Relaxed structures from a DFT study of W on Pb's site in PbSe (Fm-3m)

They can include metastable forms and reference structures, such as a clean host or a free molecule. Learned potentials proposed many of the starting structures, and made any amorphous part.

A periodic cell (Pb26Se27W, charge +4), relaxed in HSE06:
54
Lattice="9.2109 0 -9.2109 0 9.2109 -9.2109 9.2109 9.2109 0" pbc="T T T"
Se 9.187 9.212 -15.856
Se 12.282 12.266 -15.36
Se 15.386 15.367 -15.394
Pb 9.213 6.148 -15.316
Pb 9.207 12.271 -15.324
Pb 15.329 12.315 -15.332
Pb 12.317 15.31 -15.322
Se 9.194 6.135 -12.274
Se 6.141 9.204 -12.29
Pb 9.237 9.215 -12.273
Se 12.282 9.21 -12.286
Se 9.198 12.281 -12.272
Pb 12.307 12.314 -12.309
Se 15.358 12.256 -12.283
Pb 15.325 15.306 -12.315
Se 12.246 15.367 -12.256
Se 9.21 2.493 -9.222
Pb 3.112 6.145 -9.215
Se 6.155 6.132 -9.236
Se 12.27 6.136 -9.204
Pb 9.221 6.206 -9.205
Pb 15.329 6.153 -9.207
Se 2.572 9.212 -9.247
Pb 6.145 9.214 -9.191
Se 9.213 9.213 -9.214
Pb 12.277 9.209 -9.234
Se 15.851 9.22 -9.195
Pb 9.21 12.223 -9.217
Pb 3.104 12.273 -9.221
Se 6.158 12.283 -9.231
Se 12.269 12.285 -9.199
Pb 15.313 12.284 -9.213
Se 9.217 15.909 -9.218
Se 6.179 3.054 -6.181
Se 9.226 6.137 -6.161
Se 3.068 6.165 -6.152
Se 9.231 12.286 -6.163
Pb 6.099 0.001 -6.099
Pb 3.105 3.116 -6.112
Pb 6.122 6.108 -6.118
Pb 3.079 9.211 -6.142
Se 6.14 9.21 -6.148
Pb 9.192 9.209 -6.144
Se 12.284 9.216 -6.145
Pb 3.12 0.001 -3.118
Pb 6.112 3.113 -3.107
Pb 3.099 6.109 -3.094
Se 6.143 6.155 -3.076
Pb 9.224 6.157 -3.101
Pb 6.139 9.213 -3.08
Pb 9.217 12.28 -3.116
Se 3.039 3.054 -3.041
Se 9.24 9.219 -2.579
W 9.207 9.203 -0.003

A periodic cell (Pb26Se27W, charge +3, net moment 1 μB), relaxed in HSE06:
54
Lattice="9.2109 0 -9.2109 0 9.2109 -9.2109 9.2109 9.2109 0" pbc="T T T"
Se 9.168 9.204 -15.857
Pb 12.278 9.216 -15.356
Se 12.26 12.259 -15.388
Se 15.351 15.361 -15.415
Pb 9.244 6.148 -15.318
Pb 6.128 9.215 -15.3
Pb 9.24 12.281 -15.332
Pb 15.371 12.31 -15.309
Pb 12.332 15.317 -15.307
Se 9.17 6.148 -12.285
Pb 3.116 9.213 -12.313
Se 6.11 9.2 -12.309
Pb 9.253 9.224 -12.27
Se 12.261 9.205 -12.308
Se 15.321 12.244 -12.31
Se 9.174 12.251 -12.286
Pb 12.324 12.31 -12.279
Pb 15.373 15.313 -12.271
Se 12.224 15.361 -12.288
Pb 9.247 3.081 -12.244
Pb 9.252 15.354 -12.244
Se 6.136 6.135 -9.253
Se 2.55 9.204 -9.26
Se 9.187 2.558 -9.241
Pb 6.184 3.083 -9.176
Pb 3.113 6.149 -9.193
Se 12.242 6.145 -9.232
Pb 9.266 6.202 -9.165
Pb 6.166 9.226 -9.175
Se 9.217 9.225 -9.212
Pb 12.288 9.221 -9.218
Se 15.817 9.207 -9.21
Pb 3.098 12.279 -9.197
Se 6.133 12.268 -9.249
Pb 9.259 12.275 -9.173
Se 12.24 12.273 -9.228
Pb 6.185 15.355 -9.172
Se 9.192 15.844 -9.24
Se 6.143 3.048 -6.2
Se 3.045 6.159 -6.18
Se 9.199 6.158 -6.201
Se 6.118 9.206 -6.168
Se 12.267 9.21 -6.168
Se 9.204 12.259 -6.201
Pb 3.121 3.116 -6.096
Pb 6.164 6.119 -6.095
Pb 9.218 9.22 -6.133
Se 3.016 3.046 -3.073
Pb 6.161 3.112 -3.062
Pb 3.117 6.118 -3.065
Se 6.106 6.153 -3.102
Pb 6.158 9.215 -3.074
Se 9.213 9.203 -2.63
W 9.172 9.202 -0.04

A periodic cell (Pb26Se27W, charge +2, net moment 2 μB), relaxed in HSE06 with forces of up to 0.11 eV/Å left:
54
Lattice="9.2109 0 -9.2109 0 9.2109 -9.2109 9.2109 9.2109 0" pbc="T T T"
Pb 12.275 12.298 -18.397
Se 9.169 9.19 -15.849
Se 12.253 12.253 -15.386
Se 15.337 15.351 -15.405
Pb 6.136 9.217 -15.31
Pb 15.38 12.311 -15.317
Pb 12.333 15.333 -15.31
Pb 6.17 6.118 -12.261
Se 9.172 6.148 -12.293
Pb 3.121 9.216 -12.294
Se 6.116 9.192 -12.31
Se 12.255 9.197 -12.307
Se 9.181 12.23 -12.286
Se 15.328 12.237 -12.308
Pb 6.167 12.314 -12.265
Pb 12.324 12.312 -12.263
Se 12.233 15.351 -12.303
Pb 9.246 3.096 -12.215
Pb 9.257 9.237 -12.237
Pb 9.255 15.35 -12.234
Se 6.135 6.145 -9.255
Se 2.578 9.188 -9.26
Se 9.175 15.74 -9.252
Se 9.181 2.588 -9.247
Pb 6.213 3.094 -9.184
Pb 3.095 6.144 -9.187
Se 12.217 6.153 -9.239
Pb 9.256 6.254 -9.172
Pb 6.193 9.234 -9.174
Se 9.216 9.234 -9.214
Pb 12.278 9.238 -9.207
Se 15.787 9.186 -9.216
Se 6.142 12.228 -9.247
Se 12.219 12.241 -9.234
Pb 9.256 12.42 -9.173
Pb 6.195 15.348 -9.176
Se 6.132 3.032 -6.188
Pb 9.245 3.088 -6.155
Se 3.033 6.148 -6.184
Se 9.189 6.157 -6.21
Se 6.122 9.196 -6.172
Pb 9.224 9.24 -6.151
Se 12.26 9.203 -6.169
Se 9.195 12.244 -6.208
Pb 3.117 3.108 -6.105
Pb 0.034 6.147 -6.123
Pb 6.173 6.128 -6.106
Pb 3.081 9.219 -6.142
Se 3.028 3.032 -3.086
Se 6.112 6.142 -3.103
Pb 3.114 6.128 -3.048
Pb 6.171 9.221 -3.05
Se 9.211 9.187 -2.641
W 9.185 9.189 -0.032

A periodic cell (Pb26Se27W, charge +1, net moment 3 μB), relaxed in HSE06:
54
Lattice="9.2109 0 -9.2109 0 9.2109 -9.2109 9.2109 9.2109 0" pbc="T T T"
Pb 12.285 12.267 -18.38
Se 9.19 9.191 -15.794
Pb 9.264 12.267 -15.357
Se 12.246 12.269 -15.393
Se 15.328 15.348 -15.422
Pb 9.264 6.177 -15.324
Pb 6.195 9.217 -15.339
Pb 15.398 12.298 -15.311
Pb 12.346 15.355 -15.297
Pb 6.177 6.136 -12.255
Se 9.157 6.141 -12.299
Se 6.099 9.193 -12.325
Pb 9.248 9.233 -12.25
Se 12.203 9.196 -12.293
Se 9.161 12.241 -12.307
Se 15.301 12.25 -12.335
Pb 6.175 12.292 -12.257
Se 12.216 15.347 -12.31
Pb 9.251 3.063 -12.187
Pb 3.093 9.218 -12.235
Pb 12.331 12.297 -12.246
Pb 9.252 15.374 -12.214
Se 9.172 2.612 -9.256
Se 6.128 6.14 -9.268
Se 15.687 9.184 -9.266
Se 6.121 12.24 -9.265
Se 9.166 15.736 -9.26
Pb 6.243 3.061 -9.181
Pb 3.104 6.177 -9.167
Se 12.211 6.152 -9.243
Pb 9.275 6.27 -9.154
Se 2.634 9.19 -9.237
Pb 6.182 9.232 -9.186
Se 9.214 9.239 -9.215
Pb 12.369 9.232 -9.18
Se 12.216 12.255 -9.24
Pb 9.278 12.377 -9.152
Pb 6.215 15.373 -9.179
Se 6.118 3.041 -6.209
Se 3.03 6.137 -6.187
Se 9.184 6.154 -6.217
Se 6.137 9.196 -6.221
Se 12.238 9.203 -6.192
Se 9.187 12.256 -6.212
Pb 3.135 3.084 -6.087
Pb 6.187 6.135 -6.1
Pb 3.095 9.218 -6.127
Pb 9.252 9.233 -6.063
Se 3.007 3.042 -3.099
Se 6.09 6.134 -3.124
Pb 3.118 6.136 -3.034
Pb 6.172 9.215 -3.048
Se 9.157 9.185 -2.742
W 9.182 9.198 -0.036

A periodic cell (Pb26Se27W, net moment 2 μB), relaxed in HSE06:
54
Lattice="9.2109 0 -9.2109 0 9.2109 -9.2109 9.2109 9.2109 0" pbc="T T T"
Pb 12.311 12.275 -18.371
Se 9.191 9.211 -15.799
Se 12.242 12.269 -15.397
Se 15.325 15.357 -15.422
Pb 6.219 9.213 -15.33
Pb 9.269 12.274 -15.331
Pb 12.347 15.345 -15.292
Se 6.076 9.201 -12.351
Se 9.152 6.145 -12.319
Se 12.199 9.21 -12.309
Se 9.153 12.244 -12.317
Se 15.298 12.257 -12.341
Se 12.216 15.358 -12.313
Pb 9.256 3.082 -12.195
Pb 12.323 6.139 -12.234
Pb 6.186 6.152 -12.244
Pb 3.102 9.215 -12.211
Pb 9.252 9.218 -12.238
Pb 6.185 12.29 -12.247
Pb 12.328 12.298 -12.239
Pb 9.256 15.355 -12.204
Se 9.167 2.641 -9.262
Se 6.111 6.143 -9.274
Se 15.648 9.189 -9.286
Se 6.11 12.242 -9.273
Se 9.16 15.746 -9.27
Pb 6.236 3.079 -9.177
Pb 3.102 6.174 -9.154
Se 12.218 6.157 -9.248
Se 2.629 9.214 -9.237
Pb 6.194 9.215 -9.18
Se 9.216 9.223 -9.214
Pb 12.397 9.219 -9.163
Se 12.215 12.259 -9.245
Pb 6.225 15.352 -9.177
Pb 9.282 6.204 -9.146
Pb 9.283 12.299 -9.146
Se 6.119 3.049 -6.215
Se 3.028 6.146 -6.189
Se 9.178 6.154 -6.212
Se 6.118 9.209 -6.227
Se 12.233 9.213 -6.194
Se 9.182 12.258 -6.211
Pb 3.134 3.088 -6.085
Pb 6.198 6.137 -6.108
Pb 0.065 6.174 -6.117
Pb 3.115 9.21 -6.105
Pb 6.192 12.295 -6.103
Pb 9.266 9.218 -6.036
Se 3.002 3.05 -3.097
Se 6.083 6.138 -3.134
Pb 6.168 9.213 -3.051
Se 9.141 9.191 -2.78
W 9.167 9.201 -0.05

A periodic cell (Pb26Se27W, charge +3, net moment 1 μB), relaxed in HSE06:
54
Lattice="9.2109 0 -9.2109 0 9.2109 -9.2109 9.2109 9.2109 0" pbc="T T T"
Se 9.189 9.205 -15.832
Se 12.288 12.263 -15.357
Se 15.381 15.368 -15.389
Pb 6.109 9.211 -15.31
Pb 15.341 12.309 -15.341
Pb 12.308 15.312 -15.338
Pb 9.214 3.08 -12.284
Se 9.196 6.16 -12.263
Se 6.138 9.206 -12.289
Pb 9.232 9.214 -12.269
Se 12.284 9.21 -12.292
Se 9.202 12.255 -12.257
Pb 12.295 12.305 -12.306
Se 15.351 12.253 -12.285
Pb 9.221 15.346 -12.273
Pb 15.344 15.311 -12.303
Se 12.25 15.366 -12.266
Se 9.207 2.578 -9.212
Pb 6.136 3.078 -9.208
Se 6.162 6.147 -9.232
Se 12.26 6.149 -9.211
Pb 9.221 6.192 -9.211
Se 2.586 9.203 -9.234
Pb 6.158 9.217 -9.194
Se 9.211 9.211 -9.213
Pb 12.266 9.212 -9.24
Se 15.851 9.209 -9.194
Pb 9.21 12.237 -9.221
Se 6.165 12.271 -9.226
Se 12.263 12.278 -9.209
Pb 6.147 15.348 -9.201
Pb 12.294 15.346 -9.222
Se 9.212 15.851 -9.214
Se 6.177 3.053 -6.172
Pb 9.212 3.074 -6.151
Se 3.071 6.169 -6.153
Se 9.227 6.168 -6.182
Pb 9.2 9.214 -6.157
Se 9.23 12.259 -6.176
Pb 3.092 3.112 -6.13
Pb 6.136 6.115 -6.125
Pb 3.073 9.213 -6.144
Se 6.146 9.212 -6.15
Se 12.285 9.213 -6.147
Pb 9.216 15.34 -6.138
Pb 6.129 3.108 -3.092
Pb 3.088 6.116 -3.09
Se 6.136 6.158 -3.078
Pb 6.146 9.211 -3.077
Pb 12.319 9.21 -3.114
Se 3.044 3.053 -3.048
Se 9.232 9.208 -2.623
Pb 3.072 3.067 -0.015
W 9.217 9.215 -0.014

A periodic cell (Pb26Se27W), relaxed in HSE06:
54
Lattice="9.2109 0 -9.2109 0 9.2109 -9.2109 9.2109 9.2109 0" pbc="T T T"
Pb 12.32 12.271 -18.371
Se 9.124 9.186 -15.92
Se 12.236 12.273 -15.41
Se 15.315 15.344 -15.417
Pb 6.169 9.222 -15.337
Pb 9.27 12.285 -15.329
Pb 15.405 12.309 -15.309
Pb 12.358 15.327 -15.293
Se 6.064 9.205 -12.361
Se 12.226 9.212 -12.359
Se 9.15 6.142 -12.321
Pb 3.096 9.217 -12.261
Se 9.151 12.255 -12.316
Se 15.298 12.26 -12.346
Se 12.227 15.347 -12.328
Pb 9.268 3.085 -12.202
Pb 6.193 6.161 -12.245
Pb 9.293 9.223 -12.184
Pb 6.188 12.294 -12.242
Pb 12.341 12.311 -12.233
Pb 9.273 15.358 -12.189
Se 9.141 2.597 -9.26
Se 6.122 6.138 -9.28
Se 2.492 9.194 -9.314
Se 15.709 9.177 -9.288
Se 6.103 12.241 -9.272
Se 9.141 15.817 -9.282
Pb 6.226 3.095 -9.176
Se 12.232 6.132 -9.247
Se 9.24 9.233 -9.197
Pb 12.404 9.209 -9.161
W 18.382 9.224 -9.234
Se 12.215 12.27 -9.237
Pb 6.239 15.339 -9.17
Pb 3.096 6.164 -9.142
Pb 9.286 6.229 -9.134
Pb 6.248 9.208 -9.134
Pb 9.288 12.307 -9.146
Se 6.114 3.054 -6.216
Se 3.024 6.136 -6.186
Se 9.174 6.121 -6.189
Se 6.071 9.202 -6.189
Se 12.221 9.208 -6.206
Se 9.18 12.268 -6.187
Pb 3.142 3.103 -6.08
Pb 6.206 6.131 -6.102
Pb 0.079 6.166 -6.127
Pb 3.132 9.198 -6.092
Pb 9.265 9.219 -6.035
Se 3.005 3.058 -3.106
Se 6.082 6.139 -3.141
Pb 3.124 6.136 -3.011
Pb 6.202 9.22 -3.027
Se 9.134 9.185 -2.739

A periodic cell (Pb26Se27W, net moment 4 μB), relaxed in HSE06:
54
Lattice="9.2109 0 -9.2109 0 9.2109 -9.2109 9.2109 9.2109 0" pbc="T T T"
Pb 12.304 12.274 -18.369
Se 9.191 9.212 -15.801
Se 12.244 12.276 -15.394
Se 15.324 15.349 -15.42
Pb 6.229 9.215 -15.334
Pb 9.273 12.274 -15.338
Pb 12.354 15.351 -15.288
Se 9.151 6.147 -12.323
Se 6.08 9.199 -12.347
Se 12.196 9.208 -12.312
Se 9.151 12.252 -12.321
Se 15.293 12.263 -12.345
Se 12.219 15.351 -12.314
Pb 9.257 3.078 -12.192
Pb 6.19 6.152 -12.243
Pb 3.097 9.216 -12.202
Pb 9.254 9.22 -12.249
Pb 6.186 12.286 -12.246
Pb 12.332 12.296 -12.233
Pb 9.261 15.359 -12.198
Se 9.165 2.644 -9.26
Se 6.108 6.145 -9.276
Se 15.666 9.193 -9.294
Se 6.104 12.245 -9.276
Se 9.16 15.759 -9.269
Pb 6.238 3.075 -9.175
Se 12.217 6.159 -9.244
Se 2.623 9.216 -9.235
Pb 6.18 9.216 -9.177
Se 9.21 9.215 -9.218
Pb 12.361 9.219 -9.158
Pb 9.279 12.267 -9.151
Se 12.212 12.267 -9.24
Pb 6.231 15.354 -9.172
Pb 3.098 6.171 -9.15
Pb 9.279 6.19 -9.15
Se 6.115 3.055 -6.213
Se 3.033 6.141 -6.184
Se 9.184 6.152 -6.213
Se 6.115 9.204 -6.231
Se 12.225 9.212 -6.202
Se 9.187 12.263 -6.211
Pb 3.139 3.084 -6.082
Pb 6.204 6.139 -6.1
Pb 0.071 6.173 -6.123
Pb 3.12 9.213 -6.1
Pb 9.271 9.221 -6.07
Pb 6.199 12.293 -6.1
Se 3.003 3.058 -3.1
Se 6.08 6.13 -3.137
Pb 3.122 6.141 -3.018
Pb 6.17 9.215 -3.05
Se 9.132 9.197 -2.763
W 9.17 9.204 -0.046

A periodic cell (Pb26Se27W, charge +4), relaxed in DD-RSH-CAM:
54
Lattice="9.2109 0 -9.2109 0 9.2109 -9.2109 9.2109 9.2109 0" pbc="T T T"
Se 9.186 9.211 -15.855
Se 12.283 12.267 -15.359
Se 15.388 15.368 -15.396
Pb 9.215 6.152 -15.322
Pb 9.209 12.266 -15.331
Pb 15.333 12.313 -15.335
Pb 12.316 15.313 -15.323
Se 9.193 6.134 -12.273
Se 6.142 9.204 -12.289
Pb 9.237 9.216 -12.278
Se 12.285 9.21 -12.288
Se 9.197 12.283 -12.272
Pb 12.303 12.313 -12.306
Se 15.357 12.256 -12.284
Pb 15.325 15.309 -12.314
Se 12.245 15.368 -12.254
Se 9.21 2.498 -9.222
Pb 3.106 6.149 -9.214
Se 6.156 6.131 -9.236
Se 12.27 6.135 -9.203
Pb 9.221 6.203 -9.206
Pb 15.334 6.156 -9.21
Se 2.574 9.211 -9.248
Pb 6.14 9.214 -9.191
Se 9.213 9.213 -9.214
Pb 12.281 9.209 -9.234
Se 15.849 9.219 -9.193
Pb 9.21 12.227 -9.217
Pb 3.098 12.269 -9.22
Se 6.158 12.285 -9.232
Se 12.268 12.287 -9.197
Pb 15.32 12.279 -9.215
Se 9.217 15.907 -9.218
Se 6.18 3.054 -6.182
Se 9.227 6.135 -6.161
Se 3.069 6.164 -6.151
Se 9.233 12.288 -6.163
Pb 6.104 0.001 -6.104
Pb 3.104 3.114 -6.113
Pb 6.126 6.109 -6.122
Pb 3.075 9.211 -6.145
Se 6.138 9.21 -6.146
Pb 9.192 9.209 -6.139
Se 12.284 9.216 -6.146
Pb 3.115 0.001 -3.113
Pb 6.112 3.11 -3.106
Pb 3.096 6.11 -3.091
Se 6.142 6.154 -3.077
Pb 9.222 6.16 -3.095
Pb 6.142 9.213 -3.076
Pb 9.215 12.275 -3.109
Se 3.038 3.053 -3.04
Se 9.241 9.218 -2.58
W 9.208 9.204 -0.003

A periodic cell (Pb26Se27W, charge +3, net moment 1 μB), relaxed in DD-RSH-CAM:
54
Lattice="9.2109 0 -9.2109 0 9.2109 -9.2109 9.2109 9.2109 0" pbc="T T T"
Pb 15.396 15.361 -18.384
Se 9.17 9.201 -15.858
Se 12.262 12.26 -15.385
Se 15.353 15.361 -15.413
Pb 9.241 6.152 -15.32
Pb 6.132 9.213 -15.311
Pb 9.238 12.274 -15.34
Pb 15.373 12.309 -15.312
Pb 12.334 15.32 -15.308
Se 9.168 6.144 -12.282
Pb 3.111 9.213 -12.305
Se 6.114 9.199 -12.307
Pb 9.255 9.222 -12.267
Se 12.266 9.205 -12.314
Se 15.324 12.245 -12.308
Se 9.174 12.255 -12.284
Pb 12.323 12.308 -12.276
Pb 15.369 15.313 -12.275
Se 12.225 15.361 -12.287
Pb 9.244 3.077 -12.241
Pb 9.25 15.359 -12.243
Se 6.142 6.135 -9.255
Se 2.556 9.202 -9.259
Se 9.187 2.554 -9.242
Pb 6.187 3.075 -9.181
Se 12.24 6.145 -9.228
Pb 3.109 6.155 -9.195
Pb 9.263 6.207 -9.168
Pb 6.167 9.225 -9.174
Se 9.216 9.224 -9.213
Pb 12.289 9.221 -9.222
Se 15.816 9.205 -9.212
Pb 3.091 12.273 -9.199
Se 6.138 12.268 -9.25
Pb 9.256 12.276 -9.173
Se 12.239 12.275 -9.223
Se 9.194 15.851 -9.236
Se 6.145 3.047 -6.199
Se 3.045 6.158 -6.179
Se 9.203 6.154 -6.198
Pb 3.066 9.215 -6.151
Se 6.113 9.206 -6.162
Se 12.265 9.21 -6.168
Se 9.208 12.265 -6.197
Pb 3.12 3.113 -6.098
Pb 6.163 6.12 -6.101
Pb 9.213 9.223 -6.135
Se 3.016 3.045 -3.073
Pb 6.155 3.109 -3.065
Pb 3.112 6.119 -3.063
Se 6.109 6.152 -3.1
Pb 6.156 9.215 -3.069
Se 9.213 9.204 -2.624
W 9.176 9.206 -0.037

A periodic cell (Pb26Se27W, charge +2, net moment 2 μB), relaxed in DD-RSH-CAM:
54
Lattice="9.2109 0 -9.2109 0 9.2109 -9.2109 9.2109 9.2109 0" pbc="T T T"
Pb 12.274 12.295 -18.398
Se 9.168 9.191 -15.841
Pb 9.244 12.297 -15.367
Se 12.256 12.251 -15.383
Se 15.337 15.355 -15.403
Pb 6.142 9.216 -15.316
Pb 15.381 12.313 -15.319
Pb 12.33 15.331 -15.313
Pb 6.169 6.115 -12.261
Se 9.173 6.149 -12.292
Pb 3.114 9.215 -12.288
Se 6.115 9.193 -12.312
Se 12.263 9.197 -12.313
Se 9.182 12.23 -12.285
Se 15.328 12.235 -12.308
Pb 6.167 12.315 -12.265
Pb 12.322 12.314 -12.262
Se 12.236 15.355 -12.302
Pb 9.244 3.093 -12.215
Pb 9.257 9.235 -12.249
Pb 9.252 15.35 -12.235
Se 6.136 6.146 -9.254
Se 2.586 9.19 -9.261
Se 9.176 15.739 -9.25
Se 9.182 2.594 -9.245
Pb 6.213 3.091 -9.186
Pb 3.093 6.146 -9.188
Pb 9.254 6.242 -9.174
Se 12.219 6.154 -9.237
Pb 6.181 9.232 -9.174
Se 9.216 9.236 -9.213
Pb 12.29 9.236 -9.21
Se 15.78 9.188 -9.213
Se 6.142 12.228 -9.246
Se 12.221 12.242 -9.232
Pb 9.254 12.428 -9.175
Pb 6.194 15.349 -9.179
Se 6.132 3.029 -6.186
Se 3.036 6.151 -6.182
Se 9.19 6.157 -6.208
Se 6.116 9.197 -6.165
Se 12.263 9.204 -6.166
Se 9.197 12.244 -6.206
Pb 3.115 3.109 -6.106
Pb 0.033 6.148 -6.125
Pb 6.173 6.125 -6.108
Pb 3.074 9.218 -6.149
Pb 9.221 9.238 -6.14
Se 3.031 3.029 -3.086
Se 6.112 6.146 -3.103
Pb 3.111 6.125 -3.048
Pb 6.175 9.22 -3.045
Se 9.214 9.188 -2.648
W 9.186 9.191 -0.031

A periodic cell (Pb26Se27W, charge +1, net moment 3 μB), relaxed in DD-RSH-CAM:
54
Lattice="9.2109 0 -9.2109 0 9.2109 -9.2109 9.2109 9.2109 0" pbc="T T T"
Pb 12.285 12.268 -18.381
Se 9.192 9.191 -15.791
Pb 9.262 12.268 -15.357
Se 12.248 12.27 -15.392
Se 15.33 15.349 -15.421
Pb 9.263 6.176 -15.325
Pb 6.194 9.216 -15.34
Pb 15.398 12.297 -15.313
Pb 12.345 15.355 -15.299
Pb 6.175 6.136 -12.257
Se 9.159 6.141 -12.297
Se 6.099 9.193 -12.325
Pb 9.245 9.231 -12.26
Se 12.204 9.196 -12.293
Se 9.163 12.242 -12.306
Pb 6.173 12.292 -12.258
Se 15.302 12.25 -12.334
Se 12.217 15.349 -12.308
Pb 9.248 3.063 -12.189
Pb 3.091 9.217 -12.236
Pb 12.329 12.296 -12.246
Pb 9.249 15.372 -12.216
Se 9.174 2.616 -9.254
Se 6.13 6.14 -9.267
Se 15.686 9.184 -9.263
Se 6.122 12.24 -9.264
Se 9.168 15.737 -9.258
Pb 6.24 3.061 -9.183
Pb 3.103 6.176 -9.169
Se 12.212 6.152 -9.241
Pb 9.273 6.259 -9.156
Se 2.636 9.19 -9.235
Pb 6.172 9.231 -9.189
Se 9.216 9.241 -9.213
Pb 12.376 9.231 -9.183
Se 12.218 12.255 -9.237
Pb 9.274 12.385 -9.155
Pb 6.213 15.371 -9.181
Se 6.12 3.04 -6.208
Se 3.032 6.137 -6.185
Se 9.186 6.154 -6.215
Se 6.138 9.196 -6.22
Se 12.24 9.204 -6.191
Se 9.19 12.257 -6.21
Pb 3.133 3.083 -6.088
Pb 6.186 6.135 -6.102
Pb 3.096 9.217 -6.126
Pb 9.249 9.232 -6.056
Se 3.008 3.041 -3.097
Se 6.091 6.135 -3.123
Pb 6.169 9.215 -3.051
Pb 3.116 6.136 -3.034
Se 9.16 9.186 -2.744
W 9.183 9.2 -0.035

A periodic cell (Pb26Se27W, charge +3, net moment 1 μB), relaxed in DD-RSH-CAM with forces of up to 0.13 eV/Å left:
54
Lattice="9.2109 0 -9.2109 0 9.2109 -9.2109 9.2109 9.2109 0" pbc="T T T"
Se 9.188 9.204 -15.827
Se 12.289 12.264 -15.354
Se 15.382 15.368 -15.388
Pb 6.115 9.211 -15.321
Pb 15.343 12.309 -15.344
Pb 12.309 15.313 -15.339
Pb 9.212 3.073 -12.278
Se 9.195 6.156 -12.264
Se 6.137 9.206 -12.292
Pb 9.233 9.214 -12.28
Se 12.288 9.21 -12.297
Se 9.201 12.26 -12.259
Pb 12.294 12.305 -12.303
Se 15.35 12.254 -12.288
Pb 15.342 15.312 -12.301
Pb 9.219 15.353 -12.267
Se 12.248 15.366 -12.266
Se 9.207 2.588 -9.213
Pb 6.14 3.07 -9.211
Pb 3.078 6.143 -9.22
Se 6.165 6.146 -9.233
Se 12.258 6.148 -9.211
Pb 9.221 6.179 -9.211
Se 2.599 9.203 -9.236
Pb 6.145 9.217 -9.193
Se 9.211 9.211 -9.213
Pb 12.28 9.212 -9.241
Se 15.839 9.209 -9.192
Pb 9.21 12.248 -9.221
Se 6.167 12.273 -9.227
Se 12.26 12.28 -9.208
Pb 6.151 15.356 -9.203
Se 9.212 15.843 -9.213
Se 6.179 3.053 -6.172
Pb 9.214 3.067 -6.156
Se 3.072 6.168 -6.15
Se 9.228 6.163 -6.18
Pb 3.068 9.214 -6.153
Se 9.232 12.263 -6.175
Pb 3.093 3.111 -6.132
Pb 0.006 6.136 -6.144
Pb 6.137 6.116 -6.129
Se 6.142 9.212 -6.144
Pb 9.198 9.214 -6.145
Se 12.285 9.213 -6.144
Pb 6.128 3.106 -3.091
Pb 3.086 6.117 -3.087
Se 6.135 6.157 -3.081
Pb 6.151 9.211 -3.067
Pb 12.313 9.21 -3.104
Se 3.042 3.052 -3.048
Se 9.233 9.208 -2.628
Pb 3.067 3.059 -0.012
W 9.217 9.216 -0.014

A periodic cell (Pb26Se27W), relaxed in DD-RSH-CAM:
54
Lattice="9.2109 0 -9.2109 0 9.2109 -9.2109 9.2109 9.2109 0" pbc="T T T"
Pb 12.32 12.273 -18.37
Se 9.133 9.185 -15.917
Se 12.24 12.274 -15.405
Se 15.321 15.346 -15.415
Pb 6.171 9.22 -15.337
Pb 9.268 12.283 -15.331
Pb 15.4 12.307 -15.315
Pb 12.357 15.33 -15.295
Se 6.066 9.208 -12.355
Se 12.226 9.214 -12.355
Se 9.152 6.144 -12.318
Pb 6.188 6.159 -12.251
Pb 3.095 9.215 -12.26
Se 9.152 12.256 -12.314
Se 15.301 12.259 -12.346
Se 12.228 15.351 -12.322
Pb 9.265 3.085 -12.209
Pb 9.284 9.223 -12.187
Pb 6.181 12.295 -12.247
Pb 12.339 12.311 -12.234
Pb 9.268 15.356 -12.197
Se 9.141 2.587 -9.262
Se 6.125 6.14 -9.279
Se 2.497 9.203 -9.306
Se 15.709 9.181 -9.281
Se 6.107 12.242 -9.273
Se 9.143 15.822 -9.282
Pb 6.22 3.094 -9.18
Se 12.236 6.136 -9.242
Se 9.24 9.229 -9.198
Pb 12.406 9.209 -9.166
W 18.383 9.221 -9.231
Se 12.219 12.273 -9.233
Pb 6.231 15.336 -9.174
Pb 3.097 6.162 -9.144
Pb 9.282 6.222 -9.136
Pb 6.246 9.206 -9.142
Pb 9.284 12.308 -9.149
Se 6.119 3.052 -6.215
Se 3.026 6.138 -6.181
Se 9.177 6.12 -6.183
Se 6.076 9.203 -6.185
Se 12.225 9.211 -6.202
Se 9.18 12.268 -6.182
Pb 3.14 3.101 -6.083
Pb 6.202 6.129 -6.107
Pb 0.076 6.162 -6.127
Pb 3.129 9.2 -6.097
Pb 9.26 9.218 -6.034
Se 3.008 3.056 -3.102
Se 6.085 6.142 -3.138
Pb 3.121 6.135 -3.014
Pb 6.196 9.22 -3.032
Se 9.139 9.186 -2.743

A periodic cell (Pb26Se27W, net moment 2 μB), relaxed in DD-RSH-CAM:
54
Lattice="9.2109 0 -9.2109 0 9.2109 -9.2109 9.2109 9.2109 0" pbc="T T T"
Pb 12.301 12.277 -18.376
Se 9.197 9.211 -15.795
Se 12.248 12.271 -15.39
Se 15.33 15.357 -15.418
Pb 6.21 9.214 -15.337
Pb 9.265 12.276 -15.34
Pb 12.348 15.349 -15.293
Pb 6.179 6.144 -12.252
Se 9.155 6.15 -12.313
Se 6.089 9.2 -12.337
Pb 9.246 9.218 -12.251
Se 12.202 9.21 -12.299
Se 9.158 12.246 -12.31
Pb 6.178 12.291 -12.254
Se 15.3 12.258 -12.339
Se 12.221 15.359 -12.309
Pb 9.251 3.075 -12.2
Pb 3.096 9.216 -12.221
Pb 12.326 12.299 -12.242
Pb 9.253 15.357 -12.208
Se 9.171 2.64 -9.255
Se 6.118 6.147 -9.272
Se 15.671 9.186 -9.281
Se 6.116 12.241 -9.269
Se 9.163 15.752 -9.267
Pb 6.229 3.071 -9.18
Pb 3.092 6.169 -9.158
Pb 9.274 6.2 -9.154
Se 12.219 6.164 -9.242
Se 2.63 9.215 -9.231
Pb 6.179 9.214 -9.186
Se 9.216 9.22 -9.213
Pb 12.378 9.22 -9.17
Pb 9.274 12.291 -9.155
Se 12.215 12.261 -9.238
Pb 6.221 15.352 -9.18
Se 6.123 3.05 -6.209
Se 3.036 6.146 -6.181
Se 9.185 6.157 -6.211
Se 6.13 9.207 -6.224
Se 12.236 9.213 -6.193
Se 9.189 12.256 -6.208
Pb 3.134 3.086 -6.087
Pb 6.193 6.136 -6.11
Pb 0.063 6.17 -6.127
Pb 3.115 9.212 -6.107
Pb 9.26 9.22 -6.054
Pb 6.189 12.295 -6.105
Se 3.008 3.053 -3.093
Se 6.084 6.138 -3.133
Pb 6.164 9.213 -3.056
Pb 3.111 6.139 -3.029
Se 9.145 9.19 -2.759
W 9.177 9.205 -0.039
